Crystal; Symmetry; Case; Functional; Result; observed
orthorhombic PtSi; Pnma; -; PBEsol; "a-axis lattice constant 5.573 Å; b-axis length 3.609 Å; cell length c 5.923 Å; crystallographic density Dx 12.44 g/cm³; average nearest-neighbour interatomic distance 2.422 Å; shortest bond length from Pt to its first coordination sphere 2.422 Å"; a = 5.577, b = 3.587, c = 5.916 Å (diffraction, on the paper's own axes), density 12.4 g/cm³ (300 K)
MgCd2ZnS4; P3m1; ε_[1-100] = -1%, uniaxial; r2SCAN; "a-axis lattice constant 4.003 Å; cell length c 13.25 Å; crystallographic density Dx 3.970 g/cm³; average nearest-neighbour interatomic distance 2.437 Å; shortest bond length from Zn to its first coordination sphere 2.332 Å; longest Zn–neighbour distance in the first coordination sphere 2.425 Å"; -
B4N3P; Cm; -1.5% biaxial strain parallel to (001); PBEsol; "a-axis lattice constant 10.06 Å; b-axis length 2.664 Å; cell length c 4.757 Å; crystallographic density Dx 3.394 g/cm³; average nearest-neighbour interatomic distance 1.611 Å; shortest bond length from P to its first coordination sphere 1.791 Å"; -
Sc2In2AlGaN6; Pm; +1% biaxial strain parallel to (010); PBE; "a-axis lattice constant 5.592 Å; b-axis length 3.162 Å; cell length c 7.751 Å; crystallographic density Dx 6.060 g/cm³; average nearest-neighbour interatomic distance 2.191 Å; shortest bond length from Sc to its first coordination sphere 2.192 Å"; -